First-principles data

TaWSi2 (R-3m, No. 166) by DFT (PBEsol) → formation energy 0.2 eV atom⁻¹
Pd3Fe (Pm-3m, No. 221), on the lattice of Co3Fe by SevenNet-0 (machine-learned potential) → bulk elastic modulus 325 GPa [lab value: Pd3Fe (atomically ordered cubic (Cu3Au type), Pm-3m): bulk modulus = 188 GPa (single crystal, high-pressure single-crystal neutron diffraction)]
Ag2HgSn (F-43m) by PET-MAD-S 1.6 (machine-learned potential) → V/N 21 Å3/atom
ScAl2BSb4 (P3m1, No. 156) by DFT (PBE) → V/N 28 Å3/atom
InAl2Bi3 (P3m1, No. 156) by BLYP+D3 (remark: doubtful: the k-mesh, or the interpolation on it, may be too coarse) → transverse wave speed c_T in a polycrystalline solid 1.639 km/s, Θ_D (elastic) 165.4 K
Hf2N (P42/mnm, No. 136) by DFT (PBE) → density of electronic states g(E) within roughly 0.2 eV on either side of the Fermi level 0.417 states/eV per atom
MgHfO3 (P4mm, No. 99), on the lattice of MgTiO3 by PBE+D3(BJ) (remark: doubtful) → hole eff. mass (directional harmonic avg.) 1.472 m₀
Ce3ZrO8 (C2/c, No. 15) by PBE+U → V/N 13 Å3/atom
K5SnAs3 (P21/c, No. 14) by mBJ (remark: doubtful) → hole eff. mass (directional harmonic avg.) 1.153 m₀
Li8GeO6 (R-3, No. 148), -0.8% biaxial strain in the (0001) plane by DFT (PBE) → hole eff. mass (directional harmonic avg.) 2.319 m₀
K2BrI (P4/mmm, No. 123), +4.5% shear strain between [100] and [001] by DFT (PBE) → ε(0) 13
In2CS (R3m, No. 160) by SevenNet-0 (machine-learned potential) → stiffness matrix element C44 19.28 GPa, Poisson's ratio (Voigt–Reuss–Hill average) 0.330, longitudinal sound velocity v_l (polycrystalline) 4.526 km/s, transverse wave speed c_T in a polycrystalline solid 2.278 km/s, Θ_D (elastic) 276.0 K
Cs2AuBiBr6 (P4/mmm, No. 123), at 1 GPa by WC → calculated band-gap energy 0.0 eV
AuInCl4 (C2/m, No. 12) by HSE06 hybrid DFT → calculated E_g^dir 2.273 eV
PbSi3C2Ge2 (P3m1, No. 156) by DFT-LDA → density of electronic states g(E) within roughly 0.2 eV on either side of the Fermi level 0.144 states/eV per atom
L10-ordered MnGa, spins ferromagnetic by DFT (PBEsol) → V/N 13 Å3/atom
HgZn7SeTe7 (Pm, No. 6), -2% uniaxial strain along [001] by PET-OMat-S (machine-learned potential) → strain energy 2.934 meV per atom, σ (uniaxial, tension positive) -1.583 GPa
CdHgBr4 (P-4m2), +1.5% biaxial strain in the (001) plane by PBE+D3(BJ) (remark: without LO-TO splitting) → highest optical phonon frequency at Γ 183 cm-1
Fe3Co3PtNi5 (Pm), -2.4% uniaxial strain along [001] by EAM (force field) → strain energy 1.864 meV per atom, σ (uniaxial, tension positive) -1.913 GPa
SrCr4O7 (C2/c, No. 15) by PBE+U → formation energy -2.2 eV atom⁻¹
WN2 (P-6m2), -1% uniaxial strain along [1-100] by SevenNet-0 (machine-learned potential) → strain energy 0.591 meV per atom, σ (uniaxial, tension positive) -1.949 GPa
Sr5Ni14B10 (Fmmm, No. 69) by DFT (PBE) → magnetic moment 0.0 μ_B/atom
1T-NiTe2 (P-3m1) by DFT-LDA → V/N 21 Å3/atom [lab value: volume = 22.94 Å³/atom (diffraction)]
Sr2SnMnO6 (P-3m1) by CHGNet 0.3.0 (machine-learned potential) (remark: not the ground state) → stiffness matrix element C11 102.2 GPa, stiffness matrix element C12 33.03 GPa, stiffness matrix element C13 18.18 GPa, stiffness matrix element C33 160.0 GPa, stiffness matrix element C44 -12.40 GPa